NaBaNpBr6 (P-31c); r²SCAN+U; m(Np): 3.78 μB
FeH10C8O12 (P-1, No. 2); r²SCAN+U+rVV10; electron effective mass m_e* along the a direction: 1.1 m_0; electron effective mass at 2° from the normal to the ac plane: 25 m_0
Na10CaSi12 (I-43m); r2SCAN; closest Si–Si contact distance: 2.44 angstrom; minimum Ca–Si interatomic distance: 2.91 angstrom; minimum Na–Si interatomic distance: 3.07 angstrom
mozartite CaHMnO5Si; r²SCAN+U; main component V_zz of the EFG tensor at Si: 2.52 ×10²¹ V/m²; asymmetry parameter of the electric field gradient at Si: 0.12
Ga3Ir (Cmcm, No. 63); r2SCAN; enthalpy of formation: -0.39 eV per atom [measured: Ga3Ir (P42/mnm): formation enthalpy = -165 kJ/mol (298 K, direct synthesis calorimetry)]
FeK3Se3 (P21/c, No. 14); r2SCAN; mean Fe spin magnetic moment including the spin polarization it induces: 4.67 μB
K4O12Pu3Zn (Im-3m, No. 229); r²SCAN+U; K 3p orbital occupancy per atom: 6.0; normalized first moment of the occupied K 3p projected density of states about the VBM: -12.06 eV; Zn 3d orbital occupancy per atom: 10; normalized first moment of the occupied Zn 3d projected density of states about the VBM: -5.68 eV; Pu 6d orbital occupancy per atom: 1.6; normalized first moment of the occupied Pu 6d projected density of states about the VBM: -3.54 eV
Ag2AuSn2 (P-1, No. 2); r2SCAN; stiffness coefficient c24: -6.4 GPa; stiffness coefficient c25: 0.3 GPa; stiffness coefficient c26: -0.2 GPa; stiffness coefficient c34: -7.1 GPa; stiffness coefficient c35: 0.5 GPa; stiffness coefficient c36: -0.2 GPa
FNa5O16Si4Tb4 (I-4, No. 82); r2SCAN; conduction-band effective mass parallel to the ab plane: 0.51 m_0; electron effective mass along c: 0.54 m_0
N3NbSr2 (Cmc21, No. 36); HSE06; calculated direct band gap: 3.55 eV; calculated band-gap energy (incl. SOC): 3.41 eV
Ir2RhW (Amm2, No. 38); r2SCAN; imaginary part of the dielectric constant due to interband transitions at 3 eV: 38; imaginary part of the dielectric constant due to interband transitions at 5 eV: 12
H10N6P2S (P21/c, No. 14); r²SCAN+rVV10; density of states effective mass for electrons: 0.47 m_0; conduction band effective density of states N_c at room temperature: 8e+18 per cm³; ΔE to next CB: 0.72 eV; effective mass (holes): 5.3 m_0; hole DOS mass m_dh: 5.7 m_0; effective density of states for holes at room temperature: 3.5e+20 per cm³
FrVOCl4 (C2); r²SCAN+U+rVV10; electron m* at 3° relative to the c axis: 2.6 m_0; b-axis electron effective mass: 12 m_0; electron effective mass at 3° from the normal to the bc plane: 38 m_0
AgGa4La2Pt3 (P-4m2, No. 115); r2SCAN; imaginary part of the dielectric constant due to interband transitions at 0.5 eV: 97; imaginary part of the dielectric constant due to interband transitions at 0.75 eV: 58; imaginary part of the dielectric constant due to interband transitions at 1 eV: 39; imaginary part of the dielectric constant due to interband transitions at 1.25 eV: 29; imaginary part of the dielectric constant due to interband transitions at 1.5 eV: 20; imaginary part of the dielectric constant due to interband transitions at 2 eV: 12
Ba2Ge2IrRu (P-4m2, No. 115); r²SCAN+rVV10; average Ba Bader charge: 1.06 e; average Ru Bader charge: -0.44 e; average Ir Bader charge: -1.00 e; average Ge Bader charge: -0.34 e
Sr2Pd5Ga3 (Ibam); r2SCAN; density of states at the Fermi energy: 0.40 per eV per atom